At the MACE-MPA-0 (machine-learned potential) level, CaFe2PAs (space group I4mm) (-2% uniaxial strain along [100]) shows a strain energy of 3.351 meV per atom and a uniaxial normal stress (compression negative) of -3.411 GPa. According to SevenNet-0 (machine-learned potential), WC-type hafnium mononitride has a Debye temperature ΘD from the average sound velocity of 411.0 K. In the lab, HfN (NaCl type, Fm-3m) shows a Debye temperature of 291 K (298 K, diffraction, X-ray Debye-Waller factors). According to DFT-PBEsol, Ti₃SrBa₂O₉ (space group Cmmm) ((001) in-plane biaxial strain of -2%) has a strain energy of 12.36 meV per atom and a mean in-plane stress σ∥ (positive = tensile) of -8.119 GPa. At the DFT-PBEsol level, Hf2SnO6 (space group Immm) shows a lowest zone-center optical phonon frequency (negative if imaginary) of -180.4 cm⁻¹. At the DFT-PBEsol level, MoTa₃Se₆ (space group R3) (remark: doubtful: the average over energy may be far from the value at the Fermi level itself, and can even change the other way) shows a density of states within about 0.2 eV of the Fermi energy of 0.615 states/eV per atom. According to DFT-PBEsol, cobalt monogermanide (CoGe) (space group F-43m) has a mass density of 6.215 g/cm³, a ⟨dNN⟩ of 2.252 angstrom, a lattice parameter a of 5.200 angstrom and a closest interatomic contact involving cobalt of 2.252 angstrom. As measured, CoGe (Ni3Sn4 type, C2/m) has a density of 8.24 g/cm³ (pycnometric). According to PET-OMAD-S (machine-learned potential), rock salt hafnium monocarbide (space group Fm-3m) ((001) in-plane biaxial strain of -1%) has an atomic volume of 12.0 Å3/atom. At the WC level, BiRbO₂ (space group R-3m) shows a harmonic average of the effective mass of holes over crystal directions of 1.621 m₀. According to DFT-PBEsol, BFN (Ba₂FeNbO₆) (space group P4/mmm) ((110) in-plane biaxial strain of -3%) (remark: not the ground state) has a magnetic moment per atom of 0.36 μB/atom. According to SevenNet-0 (machine-learned potential), scandium aluminate (ScAlO₃) (space group R32) has a lowest zone-center optical phonon frequency (negative if imaginary) of 209.8 cm⁻¹. According to DFT-PBEsol, GaAl2Sb3 (space group P3m1) (at 4 GPa) has a relative change in volume ΔV/V0 of -6.272 %. At the SCAN level, fluorite-type In₂Pt shows a density of states within about 0.2 eV of the Fermi energy of 0.359 states/eV per atom and a mean Fermi velocity ⟨vF⟩ of 11.79 10⁵ m/s. At the Stillinger-Weber (force field) level, Zn₂SSe (space group P3m1) (uniaxial [0001] strain of -1%) shows an atomic volume of 21.2 Å3/atom. At the DFT-PBEsol level, TiZrBa₂O₆ (space group P4/mmm) shows a calculated bandgap energy of 2.29 eV. In the lab, TiZrBa2O6 (alloy, Pm-3m) shows a band gap of 3.3 eV (diffuse reflectance). At the DFT-PBE level, Co₂RhIr (space group R-3m) ([0001]–[1-100] shear strain: +1.5%) shows a density of states within about 0.2 eV of the Fermi energy of 1.439 states/eV per atom, a mean Fermi velocity ⟨vF⟩ of 3.510 10⁵ m/s, a spin polarization near EF of -13.57 % and a largest local magnetic moment (spin contribution) of 1.571 μB. At the DFT-PBE level, cubic tricobalt tetraoxide (remark: doubtful) shows a lattice parameter a of 8.033 angstrom, a mass density of 6.171 g/cm³, a ⟨dNN⟩ of 1.892 angstrom, a shortest O nearest-neighbour distance of 1.876 angstrom and a maximum first-shell bond length around oxygen of 1.932 angstrom. In the lab, it shows a = 8.07 Å (powder XRD) and a density of 6.11 g/cm³ (cubic, 298 K). At the DFT-PBE level, ZrCS (space group C2/m) ((001) in-plane biaxial strain of +2%) shows a calculated bandgap energy of 0.00 eV. At the DFT-r2SCAN level, Ni₃PtSi₄ (space group R3) (remark: doubtful: it includes the strain energy of another functional's geometry) shows a formation energy of -0.32 eV per atom. According to MACE-MPA-0+D3(BJ) (machine-learned potential), GaAlO3 (space group Cm) (+1% uniaxial strain along [010]) has an atomic volume of 10.1 Å3/atom. At the DFT-PBEsol level, ScAl2GaO6 (space group R3) shows a Debye temperature ΘD from the average sound velocity of 753.4 K. According to DFT-PBE, TiSnTe4 (space group P2/m) (+2% uniaxial strain along [010], other dimensions held) has a density of states within about 0.2 eV of the Fermi energy of 0.534 states/eV per atom. According to HSE06@PBE, KCsH₂F₄ (space group I422) has a calculated bandgap energy of 8.62 eV. According to PBE+D3, Ga₃InTeSe₃ (space group P3m1) ([1-100]–[11-20] shear strain: +3.6%) (remark: doubtful: the gap is so narrow that the bands may be inverted) has an electron effective mass of 0.06 m₀. At the DFT-HSE06 level, a sheet of WMoS2Se2 (+0.8% uniaxial strain along a shortest lattice vector) shows an E_vac − E_VBM of 5.90 eV. At the HSE06@PBE level, rutile SnO2 (space group P42/mnm) (-1% biaxial strain in the (001) plane) shows a calculated smallest valence-to-conduction band gap at the same k-point of 2.446 eV. Measurements on SnO2 (P42/mnm) find a band gap of 3.6 eV (n-type). At the DFT-r2SCAN level, α-bismuth trioxide (remark: doubtful) shows a unit-cell edge length b of 8.179 angstrom. In the lab, Bi2O3 (P21/c) shows a = 5.849, b = 8.164, c = 7.504 Å (alpha, monoclinic, 300 K, synchrotron powder XRD, on the paper's own axes). At the PBE+U level, MnTl₂C₂O₆ (space group R-3) shows an atomic volume of 17.4 Å3/atom. At the DFT-PBEsol level, InGa2As2Sb (space group Imm2) (+2% biaxial strain in the (001) plane) shows an atomic volume of 26.8 Å3/atom. According to PBE+D3(BJ), NbWS3Se (space group P3m1) (-1% uniaxial strain along [11-20]) has a density of states within about 0.2 eV of the Fermi energy of 0.449 states/eV per atom, a strain energy of 1.087 meV per atom and a uniaxial normal stress (compression negative) of -1.945 GPa. According to PET-MAD-S 1.6 (machine-learned potential), niobium phosphide (NbP) (space group P-6m2) has a K0 of 169 GPa. In the lab, NbP (I41md) shows a bulk modulus of 207 GPa (synchrotron XRD in a diamond anvil cell). According to DFT-PBEsol, zinc(II) sulfide (ZnS) (space group P3m1) has a calculated bandgap energy of 2.10 eV. Measurements on ZnS (zincblende, F-43m) find a band gap of 3.54 eV (300 K, direct). At the DFT-PBE level, rock salt vanadium mononitride (space group Fm-3m) shows a mass density of 6.188 g/cm³, a ⟨dNN⟩ of 2.058 angstrom, a lattice parameter a of 4.116 angstrom and an average distance from the V site to its 6 nearest neighbors of 2.058 angstrom. When it is measured, the density is 6.13 g/cm³ (face-centred cubic) and a = 4.13 Å (B1 (rock-salt), approximate composition).